{"formula": "Na₃AgBr₄", "sg": "Pm-3m, cubic", "xc": "r²SCAN+D3(BJ)", "remark": "doubtful", "hole effective mass (harmonic mean over directions) [m_e]": 0.595}
{"formula": "B3 BeSe", "case": "+1.2% uniaxial strain along [110]", "xc": "GW (G0W0 from PBE)", "calculated minimum vertical band gap [eV]": 5.727, "measured": "unstrained BeSe (zincblende, F-43m): smallest direct gap 5.5 eV (direct gap at zone centre)"}
{"formula": "rock-salt SnTe", "xc": "GGA-PBE", "remark": "doubtful: so small a gap may close between the k-points", "calculated energy gap [eV]": 0.02, "measured": "band gap 0.18 eV (NaCl type, 300 K)"}
{"formula": "hexagonal close-packed Mg", "case": "at 4 GPa", "xc": "GGA-PBE", "in-plane ρλ product [10⁻¹⁶ Ω m²]": 9.867, "ρλ figure of merit for c-axis transport [10⁻¹⁶ Ω m²]": 9.044}
{"formula": "rock-salt MgSe", "case": "+3% uniaxial strain along [110], other dimensions held", "xc": "RPBE+D3+SOC", "calculated minimum vertical band gap [eV]": 2.216, "measured": "unstrained MgSe (zinc blende, F-43m): band gap 4.05 eV (300 K)"}
{"formula": "Ga₃NP₂", "sg": "I-4m2, tetragonal", "case": "+0.75% biaxial strain in the (001) plane", "xc": "GGA-PBEsol", "total energy per atom referenced to zero strain [meV atom⁻¹]": 0.623}
{"formula": "CuS", "sg": "P63/mmc", "xc": "LDA", "atomic volume [Å3/atom]": 13.9, "measured": "CuS (Cmcm): volume 16.71 Å³/atom (8 K, diffraction)"}
{"formula": "Pt₂Si", "sg": "I4/mmm, tetragonal", "xc": "GGA-PBEsol", "unit cell dimension a [Å]": 3.930, "length of lattice vector c [Å]": 5.940, "theoretical density [g/cm^3]": 15.14, "mean nearest-neighbour (NN) spacing [Å]": 2.463, "shortest Si–neighbor distance in the first coordination shell [Å]": 2.463, "d_max from Si to its first coordination shell [Å]": 2.463, "measured": "a = 3.933, c = 5.91 Å (α, ZrH2 type, at 34 at.% Si), density 16.268 g/cm³ (X-ray)"}
{"formula": "Ti2CN", "sg": "P4/mmm", "xc": "PET-OMAD-S (machine-learned potential)", "polycrystalline transverse sound velocity [km/s]": 5.784, "elastic Debye temperature θ_D [K]": 898.2}
{"formula": "HgF₂", "sg": "Fm-3m, cubic", "case": "-1.6% uniaxial strain along [111]", "xc": "r²SCAN", "atomic volume [Å3/atom]": 14.3, "measured": "unstrained HgF2 (Fm-3m): volume 14.17 Å³/atom (diffraction)"}
{"formula": "defect chalcopyrite CdAl₂Se₄", "sg": "I-4, tetragonal", "xc": "PBEsol+D3", "remark": "doubtful", "hole effective mass (harmonic mean over directions) [m_e]": 0.406}
{"formula": "AuCu3-type YIn₃", "xc": "GGA-PBEsol", "atomic volume [Å3/atom]": 23.8, "measured": "volume 24.33 Å³/atom (diffraction)"}